First-principles data

TaNbC2 (tantalum niobium carbide) (space group P-6, hexagonal), biaxially strained by +3% in the (0001) plane by LDA → D(E) averaged from about 0.4 eV below to about 0.4 eV above EF 0.560 states/eV per atom, E(ε) − E(0) 21.63 meV atom⁻¹, average in-plane stress (tensile positive) 10.29 GPa
NbSSe (space group P-6m2), -1.5% uniaxial strain along [0001] by PBEsol (remark: doubtful) → D(E) averaged from about 0.4 eV below to about 0.4 eV above EF 0.693 states/eV per atom
Ni2Pt2GeSi3 (space group Pm) by PBEsol → D(E) averaged from about 0.4 eV below to about 0.4 eV above EF 0.282 states/eV per atom
B2 PtHf by PBEsol → D(E) averaged from about 0.4 eV below to about 0.4 eV above EF 0.840 states/eV per atom
NiPtCd2Al8 (space group P2/m) by r2SCAN → D(E) averaged from about 0.4 eV below to about 0.4 eV above EF 0.291 states/eV per atom
HfRu2IrO8 (hafnium ruthenium iridium oxide) (space group C2/m, monoclinic), +2.4% [100] uniaxial strain, lateral dimensions fixed by LDA → D(E) averaged from about 0.4 eV below to about 0.4 eV above EF 0.676 states/eV per atom
NbMo3Se8 (niobium molybdenum selenide) (space group P-6m2, hexagonal) by PBE → D(E) averaged from about 0.4 eV below to about 0.4 eV above EF 0.219 states/eV per atom
Ge11C (space group Cm, monoclinic) by GFN1-xTB (tight binding) → D(E) averaged from about 0.4 eV below to about 0.4 eV above EF 0.129 states/eV per atom
ZrTiV2O8 (zirconium titanium vanadium oxide) (space group C222, orthorhombic), uniaxial [100] strain of -1.5% by LDA → D(E) averaged from about 0.4 eV below to about 0.4 eV above EF 0.423 states/eV per atom, DOS spin polarization near EF 87.01 %, maximum spin magnetic moment on a single atom 1.022 μ_B
RhPtCo3Al10 intermetallic (space group Pm, monoclinic) by rev-vdW-DF2 → D(E) averaged from about 0.4 eV below to about 0.4 eV above EF 0.422 states/eV per atom
TaNb2C3 (space group P-6m2), -1.2% biaxial strain in the (0001) plane by PBEsol → D(E) averaged from about 0.4 eV below to about 0.4 eV above EF 0.416 states/eV per atom, E(ε) − E(0) 7.216 meV atom⁻¹, average in-plane stress (tensile positive) -7.555 GPa
In3As2Sb (space group P2/m, monoclinic) by PBEsol → D(E) averaged from about 0.4 eV below to about 0.4 eV above EF 0.507 states/eV per atom
TiTaW2Co12 intermetallic (space group Amm2, orthorhombic), biaxially strained by +1.5% in the (001) plane by r2SCAN → D(E) averaged from about 0.4 eV below to about 0.4 eV above EF 0.798 states/eV per atom
antiperovskite Mn3GaC (space group Pm-3m), spins ferromagnetic by r2SCAN → D(E) averaged from about 0.4 eV below to about 0.4 eV above EF 0.689 states/eV per atom, DOS spin polarization near EF -13.44 %, maximum spin magnetic moment on a single atom 2.815 μ_B; vs experiment: Mn3GaC (Pm-3m): ordered moment 1.54 μB (powder, for Mn, 150 K, neutron diffraction)
VWO5 (vanadium tungsten oxide) (space group Pmn2_1, orthorhombic), spin-polarized, FM by PBEsol (remark: doubtful) → D(E) averaged from about 0.4 eV below to about 0.4 eV above EF 0.256 states/eV per atom, DOS spin polarization near EF 63.40 %
VNbO4 (vanadium niobium oxide) (space group Pc, monoclinic), biaxially strained by +1.6% in the (001) plane by PBE → D(E) averaged from about 0.4 eV below to about 0.4 eV above EF 0.372 states/eV per atom, DOS spin polarization near EF 75.21 %, maximum spin magnetic moment on a single atom 1.605 μ_B